At the r²SCAN level, Mn6RhAl3 in R-3m shows a G of 46 GPa and a Young modulus of 121 GPa.

At the r²SCAN level, beta-MoGe2 shows a G of 152 GPa and a Young modulus of 354 GPa.

According to PBE, orthorhombic TiZn2O4 in Imma has a cell volume per atom of 11.2 Å3/atom. As measured, TiZn2O4 (P4322) has a volume of 10.81 Å³/atom (diffraction).

At the PBE level, RbGd2CuO5 in P4/mbm shows a maximum local moment m_max of 6.79 μB, a magnetization of 0.00 T and an energy gain of the FM state over the most stable alternative spin configuration of -3.8 meV per magnetic atom.